trigonal Se2Sr3Te in P-3m1 by PBEsol+D3 → volume 31.1 Å³ per atom
trigonal AlAs2B3P2 in P3m1, +1% isotropic strain within the (0001) plane by r2SCAN → density of states within about 0.2 eV of the Fermi level 0.086 states/eV per atom, energy relative to the unstrained cell 2.406 meV/atom, mean in-plane stress, positive in tension 2.678 GPa
orthorhombic AgAu2GeSr in Imm2 by PET-MAD-S 1.6 (machine-learned potential) → formation energy -0.46 eV per atom
cubic InPd3 in Pm-3m by RPA@r2SCAN → formation energy -0.50 eV per atom [measured: InPd3 (I4/mmm): formation enthalpy -212.6 kJ/mol, or -0.5509 eV/atom (powder, 320 K, liquid-tin solution calorimetry)]
hexagonal As2AuBa2Li in P-6m2 by r2SCAN+SOC → formation energy -1.14 eV per atom
GaAl3N3P in Cm, -3% biaxial strain in the (010) plane by HSE06 → volume 12.3 Å³ per atom
trigonal HfPt3S8 in P-3m1, -3% isotropic strain within the (0001) plane by PBEsol → calculated band gap 0.33 eV
rock salt CHf, uniaxially strained by +1.5% along [110], zero transverse strain by r2SCAN → density of states within about 0.2 eV of the Fermi level 0.122 states/eV per atom, Drude plasma energy (mean over directions) 3.701 eV, resistivity times mean free path, ρλ (mean over directions) 27.54 10⁻¹⁶ Ω m², energy relative to the unstrained cell 4.240 meV/atom, uniaxial stress, positive in tension 7.223 GPa
MgAl2SnO6 in R3, +1% biaxial strain in the (0001) plane by r2SCAN → energy relative to the unstrained cell 2.909 meV/atom, mean in-plane stress, positive in tension 4.739 GPa
monoclinic AlAs3B2InP in Cm by LDA (remark: doubtful: it includes the strain energy of another functional's geometry) → formation energy 0.08 eV per atom
rhombohedral ordered InP0.125As0.375Sb0.5 in R3m by HISS+SOC → calculated band gap 0.00 eV
trigonal BaSi2 in P-3m1, at 4 GPa by PBEsol (remark: doubtful) → density of states within about 0.2 eV of the Fermi level 0.386 states/eV per atom
rhombohedral Ba2O6PbSn in R3 by r2SCAN (remark: doubtful) → hole mass (harmonic mean over directions) 2.579 m_e
Ir3Ga2B in Pmm2 by PBEsol → bulk modulus 254 GPa
orthorhombic ordered Si0.5Ge0.5O2 in P2_12_12 by DD-RSH-CAM → calculated band gap 7.35 eV
monoclinic CdMgSe2TeZn in Cm by r2SCAN → formation energy -0.86 eV per atom